β-hafnium molybdate (space group C2/c, no. 15) (+2% biaxial strain in the (001) plane) was studied in PET-MAD-S 1.6 (machine-learned potential), where its V/N equals 13.2 A^3/atom.

VB3 (space group R-3m) was studied in rSCAN, where its V/N equals 8.4 A^3/atom.

Within r2SCAN+D3(BJ), triclinic TiHf2Se3S3 (space group P1, no. 1) is found to have a V/N of 22.8 A^3/atom.

monoclinic RuMgO4F (space group C2/m, no. 12) was studied in SevenNet-l3i5 (machine-learned potential), where its V/N equals 16.5 A^3/atom.

orthorhombic Rh2Mo (space group Cmcm, no. 63) was studied in SevenNet-l3i5 (machine-learned potential), where its V/N equals 14.8 A^3/atom.

Within PET-OMat-S (machine-learned potential), tetragonal HfSH2 (space group I4mm, no. 107) is found to have a V/N of 11.7 A^3/atom.

Within r2SCAN, orthorhombic Si3Se4 (space group Pbam, no. 55) (remark: doubtful: it relaxed to a cell whose proportions differ from the given one's by over 8%) is found to have a V/N of 23.0 A^3/atom.

orthorhombic Zn2Mg2Ba (space group Cmmm, no. 65) was studied in r2SCAN+SOC, where its V/N equals 26.0 A^3/atom.

Within r2SCAN, orthorhombic NiIrSi2 (space group Pmm2, no. 25) is found to have a V/N of 12.5 A^3/atom.

tetragonal AlRhPt2 (space group P4/mmm, no. 123) was studied in optB86b-vdW, where its V/N equals 14.5 A^3/atom.

monoclinic ordered MnS0.8Se0.2 (space group Cm, no. 8) was studied in HSE06 (remark: not the ground state), where its V/N equals 23.6 A^3/atom.

Within r2SCAN, tetragonal ordered AlP0.6As0.4 (space group I-4m2, no. 119) is found to have a V/N of 21.4 A^3/atom.

Within HSEsol, triclinic ordered Mg0.5Cd0.5SnPAs (space group P1, no. 1) is found to have a V/N of 25.9 A^3/atom.

LaInO3 (space group P21/m) was studied in r2SCAN, where its V/N equals 16.3 A^3/atom. In experiments on LaInO3 (Pnma), the volume is 13.97 Å³/atom (295 K, diffraction).

trigonal TiTaN (space group P-3m1, no. 164) was studied in r2SCAN, where its V/N equals 12.8 A^3/atom.

trigonal SnHfS4 (space group P3m1, no. 156) (+1.5% uniaxial strain along [1-100]) was studied in r2SCAN+D3(BJ), where its V/N equals 23.0 A^3/atom.